Computed values

[r2SCAN+D4] triclinic C₁₄H₁₂N₂S₄ (P1̄), at p = 2 GPa: calculated smallest valence-to-conduction band gap at the same k-point = 0.868 eV
[DFT-r2SCAN] Ge9Sn (I-4), -0.8% biaxial strain in the (001) plane: strain energy per atom = 1.413 meV atom⁻¹, average in-plane stress (σxx + σyy)/2 (tensile > 0) = -1.040 GPa
[N12-SX] monoclinic Pb₂ZnNSb (P2₁/m): calculated band-gap energy = 0.0 eV
[DFT-PBEsol] monoclinic Cu₂B₂S₃Se (Pc), -3% strain applied along the [100] axis: calculated band-gap energy = 1.3 eV
[HSE06@PBE] KLaHf2O6 (Amm2), at 2.5 GPa: calculated smallest valence-to-conduction band gap at the same k-point = 5.649 eV
[LDA+U] Pb2FeTaO6 (P4/mmm) (remark: not the ground state): largest local spin magnetic moment μ_spin = 4.198 μB; vs measured: Pb2FeTaO6 (alloy, R3m): ordered moment = 3.08 μB (for Fe, 10 K, neutron powder diffraction)
[DFT-r2SCAN] Cd2SiGeP3As (P1): formation energy = -0.2 eV atom⁻¹
[DFT-r2SCAN] Sr3Ta2ZrO9 (P-3m1): average volume per atom = 13 A^3/atom
[MS-B86bl] orthorhombic Re₅Si (Cmmm), at the lattice parameters of Re₅Ga: density of states within about 0.2 eV of the Fermi energy = 1.005 states/eV per atom
[DFT-PBEsol] cubic TiAuNiGa (F4̄3m), at the lattice parameters of TiPdNiGa: density of states within about 0.2 eV of the Fermi energy = 0.581 states/eV per atom, Fermi velocity averaged over the Fermi surface = 3.951 10⁵ m/s, largest local spin magnetic moment μ_spin = 0.000 μB
[DFT (LDA)] orthorhombic PbSr₂RhO₅ (Immm): formation energy = -2.1 eV atom⁻¹
[DFT-r2SCAN] tetragonal Ti₃Mo₄ (I4/mmm), ε_biax = +1.6% in the (001) plane: density of states within about 0.2 eV of the Fermi energy = 1.033 states/eV per atom, strain energy per atom = 8.932 meV atom⁻¹, average in-plane stress (σxx + σyy)/2 (tensile > 0) = 5.459 GPa